DFT results

## niobium phosphide (NbP) [No. 109], (110)-plane biaxial strain: -3%
SevenNet-0 (machine-learned potential) results
remark: without LO-TO splitting
highest-frequency Γ mode without LO–TO splitting: 348 cm-1
expt.: unstrained NbP (I41md): highest zone-centre phonon = 391 cm⁻¹ (single crystal, Raman at room temperature)

## MoSSe, 2D slab, ε$_{biax}$ = +2% in plane
GGA-PBEsol results
remark: without LO-TO splitting
highest-frequency Γ mode without LO–TO splitting: 419 cm-1

## TiHfB$_4$ [No. 191], uniaxial [0001] strain of +3.6%, laterally clamped
GGA-PBEsol results
remark: without LO-TO splitting
highest-frequency Γ mode without LO–TO splitting: 865 cm-1

## CuLi$_2$NaS$_2$ [No. 187]
PET-OMat-S (machine-learned potential) results
remark: without LO-TO splitting
highest-frequency Γ mode without LO–TO splitting: 405 cm-1

## RuSi$_2$ [No. 225], in the unit cell of CoSi$_2$
PET-OMat-S (machine-learned potential) results
remark: without LO-TO splitting
highest-frequency Γ mode without LO–TO splitting: 396 cm-1

## TlGaS2, sheet
r²SCAN results
remark: without LO-TO splitting
highest-frequency Γ mode without LO–TO splitting: 322 cm-1

## Ni$_3$Zn$_3$FeGe [No. 99]
MACE-MPA-0 (machine-learned potential) results
remark: without LO-TO splitting
highest-frequency Γ mode without LO–TO splitting: 229 cm-1

## KNaGeF$_6$ [No. 216]
GGA-PBEsol results
remark: without LO-TO splitting
highest-frequency Γ mode without LO–TO splitting: 606 cm-1

## PbZnS2 [P-6m2]
rVV10 results
remark: without LO-TO splitting
highest-frequency Γ mode without LO–TO splitting: 325 cm-1

## Bi$_2$Te$_2$S [No. 160]
DFT-LDA results
remark: without LO-TO splitting
highest-frequency Γ mode without LO–TO splitting: 199 cm-1

## rock-salt lanthanum phosphide, (001)-plane biaxial strain: -1.5%
PET-OMAD-S (machine-learned potential) results
remark: without LO-TO splitting
highest-frequency Γ mode without LO–TO splitting: 171 cm-1

## tetragonal TlInSe2 [I4/mcm]
optB88-vdW results
remark: without LO-TO splitting
highest-frequency Γ mode without LO–TO splitting: 219 cm-1